Simulation summary

high quartz (O2Si) by CHGNet 0.3.0 (machine-learned potential) → V/N 14.1 Å^3/atom [experiment: volume = 13.23 Å³/atom (diffraction)]
O2Ti [P42/mnm, No. 136], using the SnO2 cell parameters by r2SCAN (remark: doubtful) → electron effective mass 1.13 m₀ [experiment: unstrained O2Ti (anatase, I41/amd): electron mass = 1 m_e (smallest effective mass, slightly oxygen-deficient)]
W3Mo [P2/m], +0.75% uniaxial strain along [100] by SevenNet-l3i5 (machine-learned potential) → ΔE vs. the undeformed cell 0.624 meV/atom, σ (uniaxial, tension positive) 1.640 GPa
Sr2HfZrO6 [I4/m] by revTPSS → calculated band-gap energy 4.01 eV
Na2O3Ti [C2/c, No. 15], +1% uniaxial strain parallel to [001] by PBEsol → d_max from Ti to its first coordination shell 2.014 Å, ⟨ε_⊥⟩ -0.114 %
CsCl-type BrTl [Pm-3m, No. 221], using the TlI cell parameters by PW91 → calculated band-gap energy 2.06 eV [experiment: unstrained BrTl (cubic, Pm-3m): band gap = 2.64 eV (4.2 K)]
KNaMn2F6 [P21/m] by r2SCAN → net magnetic moment μ 0.00 Bohr magnetons per atom
AlCo2Ti [P4/mmm, No. 123], biaxial ε_∥ = +2%, (001) plane by PBE → out-of-plane strain ε_⊥ for the (001) orientation -2.878 %
AlAs by PW91 → calculated direct gap E_g,dir 1.825 eV [experiment: smallest direct gap = 3.14 eV (zincblende, 300 K, transmission)]
Ga2SeS, sheet by PET-OMAD-S (machine-learned potential) (remark: without LO-TO splitting) → top zone-centre optical mode 332 cm-1
ordered Ba0.5Ca0.5ZrO3 [Cmmm, No. 65] by GW (G0W0 from PBE) → calculated band-gap energy 4.66 eV
KLaTi2O6 [Pmm2] by SevenNet-0 (machine-learned potential) (remark: without LO-TO splitting) → top zone-centre optical mode 686 cm-1
Zn2GaAl3O8 [Cm] by LDA (remark: doubtful: it includes the strain energy of another functional's geometry) → ΔH_f -2.56 eV per atom
Al2O6PbTi [I-42m, No. 121], pressurized to 10 GPa by PBE → volume strain ε_V -5.516 %
AgNaO [P42/mmc, No. 131] by PBE → calculated band-gap energy 0.00 eV
BaBiCeNaO6 [F-43m, No. 216] by MACE-MPA-0 (machine-learned potential) → ΔH_f -2.30 eV per atom
Sr2HfSnO6 [I4/m], -3% biaxial strain in the (001) plane by PBEsol → a 5.527 Å, c 8.386 Å, crystal density 7.369 g cm⁻³, average nearest-neighbour interatomic distance 2.136 Å, min. Hf–1NN distance 2.019 Å, d_max from Hf to its first coordination shell 2.085 Å
ordered Zr0.5Ti0.5N [P4/mmm, No. 123] by PBEsol → V/N 10.7 Å^3/atom
rocksalt HfN [Fm-3m, No. 225], pressurized to 5 GPa by r2SCAN → D(E) averaged from about 0.2 eV below to about 0.2 eV above E_F 0.290 states/eV per atom, mean Fermi velocity ⟨v_F⟩ 11.29 10⁵ m/s
wurtzite AlN [P63mc] by PW91 → electron effective mass 0.30 m₀
CMnV [I-4m2, No. 119] by PBEsol → crystal density 6.547 g cm⁻³, average nearest-neighbour interatomic distance 1.913 Å, a 3.934 Å, c 7.727 Å, average distance from the V site to its 3 nearest neighbors 1.961 Å
PtSe4Sn [P-3m1, No. 164] by LDA → D(E) averaged from about 0.2 eV below to about 0.2 eV above E_F 0.210 states/eV per atom
ordered Ga0.5Al0.5P0.5Sb0.5 [R3m, No. 160] by GW (G0W0 from PBE) → calculated direct gap E_g,dir 0.952 eV
AlBN2 [Cm, No. 8], biaxial ε_∥ = -0.5%, (001) plane by PET-OMat-S (machine-learned potential) → V/N 8.8 Å^3/atom
Se5S [P1], +1% uniaxial strain along [001] by rev-vdW-DF2 → electron effective mass 0.15 m₀
YScAlN3 [P3m1], -0.8% biaxial strain in the (10-10) plane by PBEsol → c 7.639 Å, crystal density 5.049 g cm⁻³, average nearest-neighbour interatomic distance 2.193 Å, min. Al–1NN distance 2.122 Å, d_max from Al to its first coordination shell 2.180 Å, out-of-plane strain ε_⊥ for the (10-10) orientation 0.564 %
CuO6Sn5 [P4mm, No. 99], pressurized to 4 GPa by PBE+D3(BJ) → V/N 15.4 Å^3/atom
BiMnNa [P4/nmm, No. 129] by vdW-DF-cx → largest atomic spin magnetic moment 4.161 μ_B [experiment: ordered moment = 4.5 μB (powder, for Mn, 16 K, neutron diffraction)]
SrAgVF6 [P-31c] by PBE+U → a 5.842 Å, c 10.04 Å
CaCl2-type O2Pt, biaxial ε_∥ = -1.2%, (001) plane by PET-OMat-S (machine-learned potential) → V/N 10.9 Å^3/atom
H3LuO3 [P63, No. 173] by PBEsol → V/N 8.0 Å^3/atom
AlInO3 [Pm-3m, No. 221] by PBE → V/N 10.3 Å^3/atom